Formula & Symmetry & Case & Theory & Result & experimental value \\
\hline
monoclinic ordered Na0.5Li0.5BiHf2O6 & Pm, monoclinic & - & PBEsol & effective mass of electrons 0.87 mₑ & - \\
C15 ScIr2 & Fd-3m, cubic & - & r²SCAN & computed band-gap energy 0.0 eV & band gap = 0 eV (a metal, no gap) \\
alpha-quartz GeO2 & P3221, trigonal & -1.2% biaxial strain in the (0001) plane & PET-OMat-S (machine-learned potential) & ΔE vs. the undeformed cell 0.923 meV/atom; direction-averaged in-plane stress σip (positive for tension) -0.857 GPa & - \\
monoclinic SrFeCu9P4 & C2/m, monoclinic & - & PBE & cell parameter a 23.20 angstrom; unit-cell edge length b 3.798 angstrom; length of lattice vector c 9.603 angstrom; interaxial angle β in the conventional cell 96.00 ° & - \\